Fe2OCl4·4H2O in P-42m, tetragonal by r2SCAN+U+rVV10 => calculated band gap 3.24 eV
Cu2CaO4 in Cmmm, orthorhombic by DFT-r2SCAN => formation energy per atom -1.43 eV/atom
MgCu2-type Mo2Hf by DFT-r2SCAN => calculated band gap 0.00 eV [experiment: Mo2Hf (Laves): band gap 0 eV (a metal, no gap)]
Re3N3F14 in P1, triclinic by DFT-r2SCAN => formation energy per atom -1.91 eV/atom
ScHfMoReC4 in P3m1 by DFT-r2SCAN => formation energy per atom -0.49 eV/atom
Mn3Cu2O8 in C2/m, monoclinic by DFT-r2SCAN => net magnetization 0.00 μ_B/atom
Hg2FeWO6 in P-1 by r2SCAN+U => ρ 7.31 g/cm³, energy above the convex hull of competing phases 64 meV per atom
NaCaBr3 in R-3 by r2SCAN+rVV10 => mean atomic volume 30.5 Å^3/atom
lanthanum hydroxide in Pmn2_1, orthorhombic by r2SCAN+D4 => net magnetization 0.00 μ_B/atom
TaMnTe4 in P-3m1, trigonal by r2SCAN+rVV10 => ρ 7.56 g/cm³, energy above the convex hull of competing phases 32 meV per atom, cohesive energy per atom 4.02 eV/atom, density of states at the Fermi level 0.47 per eV per atom
Rb2Ba2O6 in I2_13, cubic by DFT-HSE06 => calculated band gap 4.60 eV
Fe2Ca3O5Cl2 in I4/mmm, tetragonal by DFT-r2SCAN => calculated band gap 1.72 eV [experiment: band gap 2.08 eV (ellipsometry)]
CuY2O4 in I4/mmm, tetragonal by r2SCAN+rVV10 => net magnetization 0.00 μ_B/atom
lead dioxide in Fm-3m, cubic by DFT-r2SCAN => formation energy per atom -0.84 eV/atom [experiment: PbO2 (β, P42/mnm): formation enthalpy -66.12 kcal/mol, or -0.9557 eV/atom (298 K)]
La2Rh2In in P4/mbm by DFT-r2SCAN => formation energy per atom -0.78 eV/atom
cobalt orthotitanate in P4_122, tetragonal by r2SCAN+U+rVV10 => formation energy per atom -2.15 eV/atom [experiment: Co2TiO4 (Fd-3m): formation enthalpy -1447 kJ/mol (298 K)]
iron(III) selenide in C2/m, monoclinic by DFT-r2SCAN => formation energy per atom -0.35 eV/atom
magnesium alanate in P-3m1, trigonal by G0W0@r2SCAN, before the exciton => calculated fundamental gap from G0W0 without electron–hole interaction 7.72 eV
NaFeIO6 in C2 by r2SCAN+U => largest local moment 3.40 μB, magnetic polarization J 0.00 T, min(E_non-FM) − EFM -2 meV per magnetic atom
TiMgN2 in R-3m, rhombohedral by DFT-r2SCAN => formation energy per atom -1.54 eV/atom
FeMnSb in P6_3mc, hexagonal by DFT-r2SCAN => calculated band gap 0.00 eV
FeBa2TeO6 in I4/mmm, tetragonal by r2SCAN+U => net magnetization 0.00 μ_B/atom
Hf3Sr4O10 in I4/mmm, tetragonal by DFT-r2SCAN => calculated lowest direct bandgap 4.46 eV
KNa5O3 in Imm2 by DFT-HSE06 => mean atomic volume 15.4 Å^3/atom
Ba2IBrF2 in Pmma, orthorhombic by HSEsol => calculated band gap 5.10 eV
HgAgAsTe3 in Cc, monoclinic by DFT-HSE06 => calculated lowest direct bandgap 1.38 eV
InPbLiO4 in Imma, orthorhombic by DFT-HSE06 => calculated lowest direct bandgap 2.59 eV
MnF2 in Fd-3m by DFT-r2SCAN => formation energy per atom -2.67 eV/atom [experiment: MnF2 (P42/mnm): formation enthalpy -189 kcal/mol (single crystal, 298 K)]
ThPb2O4 in I4/mmm, tetragonal by r2SCAN+rVV10 => bulk modulus K 53 GPa
V2CrSbO8 in C2/m, monoclinic by r2SCAN+U => net magnetization 0.42 μ_B/atom
EuRbCl3 in Pnma, orthorhombic by DFT-r2SCAN => formation energy per atom -2.55 eV/atom
cubic perovskite MoNaO3 by DFT-PBE => mean atomic volume 11.8 Å^3/atom